According to GW (G₀W₀@HSE06), InNbO4 (P2/c) has a theoretical E_g of 5.37 eV. According to HSE06, fct FePt has a D(E) averaged from about 0.4 eV below to about 0.4 eV above E_F of 0.444 states/eV per atom, a spin polarization around the Fermi energy of -53.55 % and a highest spin magnetic moment among all atomic sites of 3.523 Bohr magnetons. As measured, it has an ordered moment of 2.8 μB (for Fe, by neutron diffraction, on a bulk sample). At the PBE0 level, rock-salt AlN (+1.6% uniaxial strain along [111], other dimensions held) shows a theoretical E_g of 6.46 eV. In the lab, unstrained AlN (wurtzite, P63mc) shows a band gap of 6.2 eV (298 K). According to LDA, Ge2N2O (Imm2, No. 44) (-0.8% biaxial strain in the (001) plane) has a theoretical minimum direct energy gap of 3.338 eV.